Calculated properties

We ran BEEF-vdW on Na₂Ti₃O₇ (sodium trititanate) (space group P2₁/m, no. 11) and found that its E_f is -2.79 eV per atom. Experimentally, it has a formation enthalpy of -3479.8 kJ/mol, or -3.0055 eV/atom (monoclinic, 298.15 K).
We ran revPBE on OS₆Sn₂Sr₂Zn (space group P-42₁m, no. 113) and found that its E_f is -1.17 eV per atom.
When HfB2O5 (space group P21/c) is calculated with vdW-DF2, the E_f is -3.01 eV per atom.
When PrLuSe3 (space group Cmcm) is calculated with optB86b-vdW, the E_f is -1.91 eV per atom.
We ran PBE0 on cubic zirconium(IV) nitride and found that its E_f is -1.64 eV per atom.
When Heusler HfRu₂Sn is calculated with PBE0, the E_f is -0.92 eV per atom.
We ran revTPSS on NbI₅ (niobium pentaiodide) (space group P-1, no. 2) and found that its E_f is -0.43 eV per atom. When NbI5 (phase not stated) is measured, the formation enthalpy is -64.7 kcal/mol (298 K).
We ran r2SCAN+D3 on CaAlSiN₃ (CASN) (space group Cc, no. 9) and found that its E_f is -1.59 eV per atom.
When Eu9MgB20O41S2 (space group P63/m) is calculated with DFT-PBEsol, the E_f is -2.73 eV per atom.
We ran optB88-vdW on cubic perovskite barium titanate and found that its E_f is -3.43 eV per atom. Measurements on BaTiO3 (P4mm) find a formation enthalpy of -1660 kJ/mol (298 K, Barin's thermochemical tables).
When Magnéli phase tetratitanium heptoxide is calculated with revTPSS, the E_f is -3.02 eV per atom. Experiment gives it a formation enthalpy of -3404.5 kJ/mol (single crystal, 298.15 K, 3rd law equilibria).
We ran DFT-PBEsol on Cs₂Se₈Sn₃Zn (space group P2₁2₁2₁, no. 19) and found that its E_f is -0.65 eV per atom.
We ran AM05 on Sn₂P₂Se₆ (tin selenohypodiphosphate) (space group P2₁/c, no. 14) and found that its E_f is -0.26 eV per atom.
When monoclinic Ni₃Ta (r²SCAN-relaxed geometry) is calculated with RPA, the E_f is -0.32 eV per atom.
We ran vdW-DF3-opt2 on Cs₂CuCl₄ (cesium tetrachlorocuprate) (space group Pnma, no. 62) and found that its E_f is -1.57 eV per atom.
We ran r2SCAN+rVV10 on MoBr₃ (molybdenum tribromide) (space group Pmmn, no. 59) and found that its E_f is -0.77 eV per atom. In the lab, MoBr3 (phase not stated) shows a formation enthalpy of -284 kJ/mol (298 K).
We ran DFT (r2SCAN) on spinel mercury chromium sulfide and found that its E_f is -0.86 eV per atom.
When Cl₂NbS₂ (space group C2/m, no. 12) is calculated with SCAN, the E_f is -1.24 eV per atom.
When A15 AlMo₃ (space group Pm-3n, no. 223) is calculated with DFT (LDA), the E_f is -0.25 eV per atom.
We ran B3LYP on siderite (iron carbonate) (space group R-3c, no. 167) and found that its E_f is -1.58 eV per atom. Experiment gives it a formation enthalpy of -178.7 kcal/mol, or -1.55 eV/atom (siderite, 298 K).
We ran optB88-vdW on Ga₃Rh (space group P4₂/mnm, no. 136) and found that its E_f is -0.38 eV per atom. In the lab, it shows a formation enthalpy of -179.6 kJ/mol (powder, high-temperature direct synthesis calorimetry).
When NiB (space group Cmcm) is calculated with vdW-DF3-opt2, the E_f is -0.24 eV per atom. Measurements on NiB (Cmcm) find a formation enthalpy of -46 kJ/mol (quoted from thermochemical reference data).
We ran MS2 on BiCuOSe (bismuth copper oxyselenide) (space group P4/nmm, no. 129) and found that its E_f is -0.65 eV per atom.
When B₂O₁₀Pb₄S (space group P2₁/c, no. 14) is calculated with r2SCAN0, the E_f is -1.80 eV per atom.